Calculated properties

Compound & Symmetry & Case & experiment & Functional & Remark & Result \\
\hline
L12 In3Y & - & - & volume 24.33 Å³/atom (diffraction) & DFT-PBEsol & - & volume 23.8 Å³/atom \\
HfO8TiZr2 & I-42m, No. 121 & (110)-plane biaxial strain: -3% & - & DFT-r2SCAN & - & calculated smallest direct gap 3.936 eV \\
AsGa2La2P2Sb & Pmm2, No. 25 & - & - & DFT-PBE & - & density 4.528 g/cm³; mean distance to the nearest neighbour 2.596 Å; lattice constant a 4.107 Å; lattice constant b 4.429 Å; lattice constant c 13.63 Å; mean distance from the La site to its 4 nearest neighbours 2.942 Å \\
diphosphorus triselenide & P21/c, No. 14 & +1.2% [100] uniaxial strain & - & PBE+D3(BJ) & - & energy relative to the unstrained cell 0.487 meV/atom; uniaxial stress, positive in tension 0.749 GPa \\
Hf3Se5Te & - & sheet, in-plane ε_xx = ε_yy = +1.2% & - & DFT-PBE & - & ionization energy 5.19 eV \\
Ba2TiSnO6 & P4/mmm & - & - & revTPSS & - & hole mass (harmonic mean over directions) 1.253 m_e \\
GeO8Si2Sn & P1, No. 1 & - & - & DFT-PBEsol & without LO-TO splitting & top optical phonon 1127 cm-1 \\
Nb3CO2 & P-3m1 & - & - & RPBE & doubtful: it includes the strain energy of another functional's geometry & energy of formation -1.06 eV/atom \\
GaO4ScZn & Imma, No. 74 & - & - & DFT (LDA) & doubtful: it includes the strain energy of another functional's geometry & energy of formation -2.65 eV/atom \\
As6SbSn5 & Cm, No. 8 & (100)-plane biaxial strain: +1%, cell clamped out of plane & - & PBE+D3(BJ) & - & density of states within about 0.4 eV of the Fermi level 0.397 states/eV per atom \\
O8SrV3 & P21/m, No. 11 & - & - & PBE+U & - & largest spin moment on one atom 1.010 μB \\
beta-antimony(III,V) oxide & - & +1.6% [001] uniaxial strain & unstrained SbO2 (Pna21): band gap 3.26 eV (powder, UV-vis absorption at room temperature) & HSE06@PBE & - & calculated smallest direct gap 3.391 eV \\
ordered Hf0.5Zr0.5O2 & P-4m2, No. 115 & -0.8% [110] uniaxial strain & - & DFT-PBE & without LO-TO splitting & top optical phonon 647 cm-1 \\
ordered Sn0.5Si0.5C & P3m1, No. 156 & P3m1 site ordering, fraction of unlike pairs = 38% & - & DFT-PBE & - & volume 13.4 Å³/atom \\
W2Sn2Se7Te & P3m1 & - & - & vdW-DF-C09 & - & density of states within about 0.4 eV of the Fermi level 0.282 states/eV per atom \\
KLaNbO6Zr & F-43m, No. 216 & pressurized to 2.5 GPa & - & DFT-PBE & - & density of states within about 0.2 eV of the Fermi level 0.261 states/eV per atom \\